Calculated properties

crystal, symmetry, method, volume [Å3/atom], experimental value
niobium rhodium germanide (NbRhGe), Pnma, r2SCAN meta-GGA, 15, -
2-MnP4, P-1, r²SCAN+rVV10, 14, volume = 14.61 Å³/atom (diffraction)
barium zinc oxide (BaZnO2), Cmcm, r2SCAN meta-GGA, 15, BaZnO2 (P3121): volume = 17.00 Å³/atom (diffraction)
lutetium palladium oxide (Lu2PdO4), P21/c, r2SCAN meta-GGA, 13, -
CdC6H9N9·3H2O, Cc, r²SCAN+rVV10, 9, "volume = 9.57 Å³/atom (296 K, diffraction)"
Cu4CdZnSn2S8, P-42m, r2SCAN meta-GGA, 20, -
full-Heusler Ru2NbGa, -, r2SCAN meta-GGA, 15, -
TcGa31Sb8As24, R3m, r²SCAN+rVV10, 24, -
Dy6RuCd5 intermetallic, Cmmm, r2SCAN meta-GGA, 24, -
Ba2MgCu2 intermetallic, R-3m, r2SCAN meta-GGA, 34, -
LiSbSe2, I41/amd, r²SCAN+rVV10, 23, -
thallium lead telluride (Tl4PbTe3), I4/mcm, r²SCAN+rVV10, 32, volume = 31.96 Å³/atom (diffraction)
In2Bi intermetallic, P63/mmc, r2SCAN meta-GGA, 29, -
praseodymium holmium silicide (Pr2HoSi2), P4/mbm, r2SCAN meta-GGA, 26, -
LaPdAg2 intermetallic, I4/mmm, r2SCAN meta-GGA, 21, -
cerium platinum beryllium nitride (CePt2Be2N), I4/mmm, r2SCAN meta-GGA, 14, -
CrSI, Pmmn, r²SCAN+rVV10, 26, -
potassium gallium telluride (KGaTe2), I-42d, HSE06 hybrid DFT, 37, -
CTe8S7O32, P1, HSE06 hybrid DFT, 15, -
Y3Cu9Al2 intermetallic, Immm, r²SCAN+rVV10, 16, -
MgBeSe2, I-42d, HSE06 hybrid DFT, 21, -
TlAl16Sb15O48, R3, optB86b-vdW, 14, -
NiAs-type PtPb, -, r2SCAN meta-GGA, 22, volume = 21.49 Å³/atom (diffraction)
magnesium molybdenum oxide (Mg3MoO6), R-3, r2SCAN meta-GGA, 11, -